Calculated properties

With PBEsol, we obtain for GaLaOS₂ (Pca2₁) a computed bandgap of 2.19 eV. When GaLaOS2 (Pbcm) is measured, the band gap is 3.0 eV (diffuse reflectance).
Calculations on Ge₂NbTaZr₂ (Immm) (+1.5% isotropic strain within the (001) plane) with HSE06 yield a computed bandgap of 0.00 eV.